We ran SevenNet-0 (machine-learned potential) on Y2ScIrIn3Sn2 (Amm2) (remark: doubtful: it relaxed to a cell whose proportions differ from the given one's by over 8%) and found that its volume is 24.5 Å³ per atom.
We ran G0W0+BSE on TlGaF6 (R-3) (lattice parameters set to InGaF6 values) and found that its binding energy of the lowest direct exciton is 0.969 eV, its energy of the lowest bright exciton is 5.322 eV and its refractive index at 589 nm with excitons is 1.642.
We ran r2SCANh on ordered Mg0.4Cd0.2Zn0.4Se (I-4m2) and found that its theoretical band gap is 2.67 eV.
We ran PBEsol on Zr2MnIn (P4/mmm) and found that its lowest optical phonon at the zone centre (negative if imaginary) is 88.21 cm⁻¹.
When InB3N4 (Amm2) is calculated with HSE06, the theoretical smallest direct gap is 1.964 eV.
As measured, unstrained CuAlTe2 (chalcopyrite, I-42d) has a band gap of 2.06 eV (300 K). When chalcopyrite copper aluminum ditelluride (-0.8% uniaxial strain parallel to [100]) is calculated with HSE06, the theoretical band gap is 2.22 eV.
When RuPt5 (C2/m) (under 16 GPa) is calculated with r2SCAN, the lattice constant a is 9.006 Å, the lattice constant b is 2.721 Å, the lattice constant c is 7.716 Å, the density is 20.90 g/cm³, the mean distance to the nearest neighbour is 2.690 Å and the mean distance from the Ru site to its 12 nearest neighbours is 2.699 Å.
When CsInSe2 (C2/c) is calculated with LDA (remark: doubtful: it includes the strain energy of another functional's geometry), the energy of formation is -0.87 eV per atom.
When ordered GeZr0.5Ti0.5O3 (Pm) is calculated with MS1, the energy of formation is -2.42 eV per atom.
We ran r2SCAN-L on ZnPtO3 (Cmmm) and found that its hole mass (harmonic mean over directions) is 1.439 m_e and its median energy of the optical transitions is 4.742 eV.
When ordered Pd2AgZn0.5Cd0.5 (P4/mmm) is calculated with r2SCAN, the energy of formation is -0.31 eV per atom.
We ran AM05 on V5RuGe2 (P-4m2) ([100] axis strained by -2.4%, remaining dimensions unchanged) and found that its density of states within about 0.2 eV of the Fermi level is 0.552 states/eV per atom.
We ran LDA on Co2SbO6 (P-31m) and found that its density of states within about 0.2 eV of the Fermi level is 0.638 states/eV per atom, its spin polarisation near the Fermi level is -58.70 % and its largest spin moment on one atom is 0.362 μB.
We ran r2SCAN on MnMoAs2 (Pmn2_1) (magnetic configuration: parallel) and found that its theoretical band gap is 0.00 eV.
We ran r2SCAN on CaNi4Ga3 (R-3m) and found that its density of states within about 0.2 eV of the Fermi level is 0.527 states/eV per atom.
We ran PBEsol on Al2SiSe (R-3m) and found that its energy of formation is -0.17 eV per atom.
We ran PET-OMat-S (machine-learned potential) on MoFe2Ge (Ama2) and found that its bulk modulus is 151 GPa.
We ran PBEsol on Ru3NiAl4 (Cmmm) (-0.8% uniaxial strain parallel to [001]) and found that its density of states within about 0.2 eV of the Fermi level is 0.526 states/eV per atom, its energy relative to the unstrained cell is 0.667 meV/atom and its uniaxial stress, positive in tension is -1.954 GPa.
When TiNi2Ga (P4/mmm) (-0.8% biaxial strain in the (001) plane) is calculated with r2SCAN, the density of states within about 0.2 eV of the Fermi level is 0.732 states/eV per atom, the mean Fermi velocity is 3.096 10⁵ m/s, the energy relative to the unstrained cell is 1.055 meV/atom and the mean in-plane stress, positive in tension is -1.702 GPa.
We ran OFR2 on Mn2CoSi3 (Cmmm) (+4.5% uniaxial strain along [100]) and found that its net moment is 0.00 μB per atom.
Measurements on Al3Cu4 (ζ) find a density of 5.6 g/cm³. We ran r2SCAN on Al3Cu4 (I4/mmm) and found that its lattice constant a is 3.100 Å, its lattice constant c is 18.63 Å, its density is 6.214 g/cm³, its mean distance to the nearest neighbour is 2.518 Å, its shortest distance from Al to its first shell of neighbours is 2.498 Å and its longest distance from Al to its first shell of neighbours is 3.100 Å.
When ordered Al0.25Ga0.75Sb0.5As0.5 (R3m) is calculated with MACE-MPA-0 (machine-learned potential), the lowest optical phonon at the zone centre (negative if imaginary) is 36.59 cm⁻¹.
We ran TM on Sr3Ag2Zn2P4 (P-3m1) (biaxial ε∥ = -1.2%, (10-10) plane) and found that its density of states within about 0.4 eV of the Fermi level is 0.087 states/eV per atom.
In the lab, unstrained Sr2CuWO6 (I4/m) shows a volume of 12.40 Å³/atom (diffraction). When Sr2CuWO6 (I4/m) (-1.5% biaxial strain in the (100) plane) is calculated with PBEsol, the volume is 12.1 Å³ per atom.